First-principles data

r²SCAN+U predicts that Zn5Ni24VO30 [C2/m] has a volume of 9 Å³/atom.

r²SCAN+rVV10 predicts that NaLiLa7Co4Zn4B4 [I4mm] has a volume of 21 Å³/atom.

r²SCANh gives TlAgZn7Be7S16 [Cm] a volume of 18 Å³/atom.

r²SCAN gives NbCoCuIn [F-43m] a volume of 15 Å³/atom.

r²SCAN+U predicts that Li2Ni7O8 [P-3m1] has a volume of 9 Å³/atom.

r²SCAN gives RbRh8Al6Te2 [P4/mmm] a volume of 17 Å³/atom.

r²SCAN gives Hf2Ru3In2 [I4/mmm] a volume of 18 Å³/atom.

r²SCAN predicts that Pd8Al11 [P3m1] has a volume of 17 Å³/atom.

HSE predicts that Ti3V2O9 [C2/c] has a volume of 10 Å³/atom.

r²SCAN predicts that Zr3TeO8 [P21] has a volume of 12 Å³/atom.

optB86b-vdW gives Ca2Dy15I16Cl31 [P1] a volume of 34 Å³/atom.

r²SCAN gives Li13Zn11N12 [P1] a volume of 10 Å³/atom.

r²SCAN gives Ga2GeAs2 [R3m] a volume of 23 Å³/atom.

r²SCAN predicts that Mg2HfTi2CN4 [C2/m] has a volume of 10 Å³/atom.

r²SCAN predicts that Ca3La3Os2O12 [P1] has a volume of 14 Å³/atom.

r²SCAN gives Tl2HfO3 [Cmc21] a volume of 19 Å³/atom.

r²SCAN+rVV10 predicts that RbNi6In3Sb2 [P-3m1] has a volume of 19 Å³/atom.

r²SCAN gives SrLa2Al2TiO9 [P63/mmc] a volume of 11 Å³/atom.

r²SCAN gives LuNi [Cmcm] a volume of 18 Å³/atom.

r²SCAN gives AlSiCN [P3m1] a volume of 10 Å³/atom.

r²SCAN+rVV10 gives CsTi10Ge10Sb10 [I4/mmm] a volume of 20 Å³/atom.

r²SCAN+rVV10 gives RbKTi4W10Bi2 [P4mm] (no spin) a volume of 21 Å³/atom.

r²SCAN gives Li4PtAg4Sn3 [P31m] a volume of 17 Å³/atom.

r²SCAN gives MgHf3Zn2Al18 [Pmm2] a volume of 16 Å³/atom.

r²SCAN predicts that CuAuAl2O4 [P-6m2] has a volume of 11 Å³/atom.

r²SCAN+U gives V2O5 (vanadium pentoxide) [Imm2] a volume of 13 Å³/atom. Measurements on V2O5 (Pmmn) find a volume of 12.65 Å³/atom (diffraction).

r²SCAN predicts that MgIn3SiAs4P [C222] has a volume of 26 Å³/atom.

r²SCAN+U gives Ba4Mn4SiO3(PO4)(P2O7)3 [P1] a volume of 13 Å³/atom.

r²SCAN gives beta-silver telluride a volume of 23 Å³/atom. In the lab, it shows a volume of 22.58 Å³/atom (295 K, diffraction).

r²SCAN predicts that TaW2Pt2 [P4/mmm] has a volume of 16 Å³/atom.

r²SCAN+rVV10 gives PbBiTe2 [R-3m] a volume of 33 Å³/atom.

r²SCAN gives CsTiTa2W8Si22N44 [Pm] a volume of 13 Å³/atom.